δ-WN: theory against experiment

Density
- calculated, DFT-PBEsol: 16.27 g/cm³
- calculated, DFT-r2SCAN: 16.13 g/cm³
- calculated, DFT (LDA): 16.61 g/cm³
- calculated, DFT-PBE: 15.87 g/cm³
- measured: 15940 kg/m³, or 15.94 g/cm³ (hexagonal)

Lattice constant a
- calculated, DFT-r2SCAN: 2.855 Å
- calculated, DFT (LDA): 2.827 Å
- calculated, DFT-PBEsol: 2.845 Å
- calculated, DFT-PBE: 2.867 Å
- measured: 2.893 Å (simple hexagonal, 298 K)

Lattice constant c
- calculated, DFT (LDA): 2.858 Å
- calculated, DFT-PBEsol: 2.878 Å
- calculated, DFT-PBE: 2.907 Å
- calculated, DFT-r2SCAN: 2.894 Å
- measured: 2.826 Å (hexagonal, WC type (Bh), possibly oxygen-containing)
- measured: 2.83 Å (diffraction)
- measured: 2.832 Å (MoC type, hexagonal)

Bulk modulus
- calculated, DFT-PBE: 375.8 GPa
- calculated, DFT-PBEsol: 406.8 GPa
- calculated, r2SCAN+rVV10: 422.1 GPa
- calculated, MACE-MPA-0 (machine-learned potential): 500.5 GPa
- calculated, PET-OMat-S (machine-learned potential): 373.6 GPa
- calculated, CHGNet 0.3.0 (machine-learned potential): 339.7 GPa
- calculated, the RPA on the bulk modulus (on r2SCAN's orbitals): 396 GPa
- calculated, DFT (LDA): 423.9 GPa
- calculated, AM05: 413.5 GPa
- calculated, PET-MAD-S 1.6 (machine-learned potential): 349.7 GPa
- calculated, SevenNet-0 (machine-learned potential): 391.3 GPa
- calculated, PET-OMAD-S (machine-learned potential): 360.4 GPa
- calculated, DFT-r2SCAN: 402 GPa
- measured: 342 GPa (powder, hydrostatic volume compression)
- measured: 383 GPa

Formation energy
- calculated, DFT-PBEsol: -0.294 eV/atom
- calculated, SevenNet-l3i5 (machine-learned potential): -0.124 eV/atom
- calculated, PW91: -0.129 eV/atom
- calculated, DFT-r2SCAN: -0.155 eV/atom
- calculated, PET-OMat-S (machine-learned potential): -0.209 eV/atom
- calculated, rSCAN: -0.195 eV/atom
- calculated, MS2: -0.105 eV/atom
- calculated, revPBE: 0.063 eV/atom
- calculated, DFT (LDA): -0.53 eV/atom
- calculated, DFT-PBE: -0.084 eV/atom
- calculated, PET-MAD-S 1.6 (machine-learned potential): -0.186 eV/atom
- calculated, optB88-vdW: -0.29 eV/atom
- calculated, RPBE: 0.095 eV/atom
- calculated, r2SCAN+SOC: -0.13 eV/atom
- measured: -24.5 kJ/mol, or -0.127 eV/atom (formation enthalpy, δ, WC-type, 298 K)

Volume
- calculated, DFT-PBEsol: 10.08 Å³/atom
- calculated, DFT-r2SCAN: 10.18 Å³/atom
- calculated, PET-OMAD-S (machine-learned potential): 10.11 Å³/atom
- calculated, DFT-HSE06: 10.03 Å³/atom
- calculated, MACE-MPA-0 (machine-learned potential): 9.838 Å³/atom
- calculated, DFT-PBE: 10.35 Å³/atom
- calculated, CHGNet 0.3.0 (machine-learned potential): 10.4 Å³/atom
- calculated, DFT (LDA): 9.888 Å³/atom
- calculated, vdW-DF3-opt2: 10.24 Å³/atom
- calculated, SCAN: 10.05 Å³/atom
- calculated, rev-vdW-DF2: 10.19 Å³/atom
- calculated, vdW-DF2: 11.1 Å³/atom
- calculated, OFR2: 10.19 Å³/atom
- calculated, rSCAN: 10.15 Å³/atom
- measured: 10.23 Å³/atom (diffraction)